Simulation summary

Q: What does PBE+D4 give for AlGa3In8P12 (space group P1, #1)?
A: The calculated energy band gap is 0.90 eV.

Q: What does DFT (PBE) give for half-Heusler FeNbSb?
A: The lattice constant a is 5.956 Å.
As measured, FeNbSb (F-43m) has a = 5.95 Å (half-Heusler, ceramic).

Task: estimate the DFT (PBE) result for C4TaTiV2 (space group P2/c, #13).
Answer: lattice constant a 5.240 Å, length of lattice vector b 6.073 Å, cell length c 5.253 Å and conventional unit cell angle β 109.5 °

Q: What does DFT (PBE) give for the NiSn8Zn(1 0 0) surface (space group C222, #21) (9.7 Å slab)?
A: The E_vac − E_F is 4.24 eV.

Task: estimate the DFT (PBEsol) result for Ga-site Hg (site 3 of 3) in AlAs2Ga (space group P3m1, #156) (1 out of 9).
Answer: energy of substitution 1.41 eV

Q: What does DFT (PBE) give for a neutral Fe vacancy in rhombohedral BiFeO3 (simulation box of 30 atoms)?
A: The total spin magnetic moment of the cell is 0.000 μ_B and the highest spin moment of any atom is 3.739 μ_B.

Q: What does DFT (PBE) give for Si-site Ge in AsSiTa (space group P4/nmm, #129) (1-in-8 doping, with +1% equibiaxial strain parallel to (001))?
A: The N(E) within ~0.4 eV of E_F is 0.246 states/eV per atom.

Q: What does DFT (LDA) give for the C2CrTi(11-20) surface (space group R-3m, #166) (8.8 Å slab) (remark: doubtful)?
A: The N(E) within ~0.2 eV of E_F is 0.472 states/eV per atom.

Q: What does hybrid DFT (HSE06) give for O4SiTi (space group I-4, #82)?
A: The calculated energy band gap is 5.81 eV.

Q: What does r²SCAN+D3(BJ) give for Sb2SeTe2 (space group R3m, #160)?
A: The formation energy per atom is -0.17 eV/atom.

Q: What does DFT (LDA) give for O-site N (site 2 of 3) in GeO6Si2 (space group C2, #5) (4.17% N doping)?
A: The calculated largest spacing between adjacent energy levels near the Fermi level is 3.221 eV and the calculated energy gap between occupied and unoccupied states is 0.628 eV.

Task: estimate the hybrid DFT (HSE06) result for O7Sc2SiTi (space group Cm, #8).
Answer: calculated energy band gap 5.88 eV

Task: estimate the PBEsol+D3 result for a neutral He interstitial in Si2C3 (space group I-4m2) (50-atom cell, C-rich) (remark: doubtful: it includes the strain energy of another functional's geometry).
Answer: E_form 3.06 eV

Task: estimate the DFT (LDA) result for the (11-20) surface of In2AlSb3 (space group P3m1) (9.1 Å film).
Answer: EA 3.91 eV

Q: What does DFT (PBEsol) give for the Mo3N4Ta3(1 1 0) surface (space group P4mm, #99) (6.4 Å slab)?
A: The surface energy γ is 2.37 J m-2.

Task: estimate the DFT (LDA) result for the CGe3(11-20) surface (space group P3m1, #156) (3.6 Å slab).
Answer: E_vac − E_F 4.61 eV